Simulation summary

According to DFT (r2SCAN), TaNbSi (P3m1) has an average volume per atom of 17.6 A^3/atom.
According to DFT-PBE, CuAu-ordered GaAlAs2 has an average volume per atom of 23.8 A^3/atom.
According to DFT-PBEsol, B2 CsBr (at p = 2 GPa) (remark: without LO-TO splitting) has a highest-frequency Γ mode without LO–TO splitting of 91 1/cm. When CsBr (Pm-3m) at ambient pressure is measured, the highest zone-centre phonon is 76.39 cm⁻¹ (measured phonon dispersion).
At the DFT (r2SCAN) level, ZnSe (biaxially strained by -2% in the (001) plane) shows an average volume per atom of 22.4 A^3/atom. Measurements on unstrained ZnSe (F-43m) find a volume of 22.55 Å³/atom (diffraction).
At the DFT-PBEsol level, NaPCO (R3m) (remark: doubtful) shows a mean NN distance of 1.667 Å, a cell length a of 4.233 Å and a lattice parameter c of 16.04 Å.
At the PET-OMAD-S (machine-learned potential) level, AlBP2 (P-4m2) (-1% strain applied along the [100] axis) shows an average volume per atom of 15.6 A^3/atom.
According to PET-OMAD-S (machine-learned potential), Al6PN5 (P31m) has a formation energy of -1.22 eV per atom.
At the DFT (LDA) level, ZrVC2 (P4/mmm) shows a Debye temperature from elastic constants of 808.5 K.
At the DFT (r2SCAN) level, AuCu3-type YSn3 (remark: doubtful) shows a DOS near E_F (about ±0.2 eV) of 0.467 states/eV per atom.
According to SCC-DFTB (tight binding), Si (at p = 6 GPa) has an average volume per atom of 19.2 A^3/atom. In experiments on Si (Fd-3m) at ambient pressure, the volume is 20.02 Å³/atom (298 K, diffraction).
At the DFT (r2SCAN) level, CsCl-type NiAl shows an average volume per atom of 11.7 A^3/atom. In experiments on NiAl (Pm-3m), the volume is 11.96 Å³/atom (diffraction).
At the PBEsol on HSE06 bands + spin-orbit coupling level, antifluorite Na2S (biaxially strained by -3% in the (110) plane) shows an electron mobility (directional average, 300 K) of 95.59 cm²/Vs, an average in-plane electron mobility at 300 K (strain plane) of 95.83 cm²/Vs and a 300 K electron mobility, perpendicular to the plane of strain of 95.11 cm²/Vs.
At the HSE06@PBE level, SrGaSnH (P3m1) shows a calculated E_g^dir of 1.248 eV.
At the PBE+D3(BJ) level, delta-AuSn (P63/mmc) (at p = 4 GPa) shows a calculated energy gap of 0.00 eV. Measurements on AuSn (B8_1, P63/mmc) at ambient pressure find a band gap of 0 eV (a metal, no gap).
According to PET-OMAD-S (machine-learned potential), Cu2InGaTe4 (I-4) has a polycrystalline transverse sound velocity of 1.837 km/s and a Debye temperature from elastic constants of 201.0 K.
According to DFT-PBE, TaAl (Pm-3m) has a calculated energy gap of 0.00 eV. Experimentally, TaAl (phase not stated) has a band gap of 0 eV (metallic, no gap).